Computed values

CdO (Fm-3m), +2% biaxial strain in the (110) plane, other dimensions held | r²SCAN-L | average DOS within approximately ±0.2 eV of the Fermi level 0.232 states/eV per atom | average v$_{F}$ 1.961 10⁵ m/s | energy relative to the unstrained structure 9.378 meV atom⁻¹ | mean biaxial stress (tension positive) 5.660 GPa
NbCu2Al (P4/mmm) | AM05 (remark: without LO-TO splitting) | maximum zone-center phonon frequency (no LO-TO splitting) 298 cm⁻¹
rutile vanadium dioxide | HLE17 | magnetic moment per atom 0.3 μ_B/atom
Tl$_{2}$PdF$_{3}$Br (Amm2) | GLLB-SC | calculated E$_{gap}$ 2.5 eV
Zr$_{6}$VSb$_{2}$ (P$\bar{6}$2m) | PET-OMat-S (machine-learned potential) | ΔH$_{f}$ -0.4 eV atom⁻¹
Y5ScRh3Pd3 (Imm2) | r²SCAN | ΔH$_{f}$ -0.9 eV atom⁻¹
rock-salt KBr (Fm-3m), -1.5% uniaxial strain along [111] | AM05 | calculated E$_{gap}$ 4.5 eV [measured: unstrained KBr (Fm-3m): band gap 7.4 eV]
beta-acetonitrile (C$_{2}$H$_{3}$N), at 1 GPa | r²SCAN+D3(BJ) | calculated E$_{gap}$ 6.6 eV
V$_{3}$MnAl$_{2}$C$_{2}$ (P3m1) | r²SCAN | magnetic moment per atom 0.3 μ_B/atom
Cs2CeI6 (P-3m1) | PET-OMat-S (machine-learned potential) | B$_{0}$ 7 GPa
Ba$_{2}$HfZrF$_{12}$ (C222), (100) plane strained biaxially by +1.5%, remaining dimensions unchanged | r²SCAN (remark: doubtful) | directional harmonic mean hole mass ⟨1/m$_{h}$*⟩⁻¹ 1.891 m₀
Ga$_{4}$Al$_{3}$NAs$_{6}$ (R3m) | HSE06 | V/N 21 Å^3/atom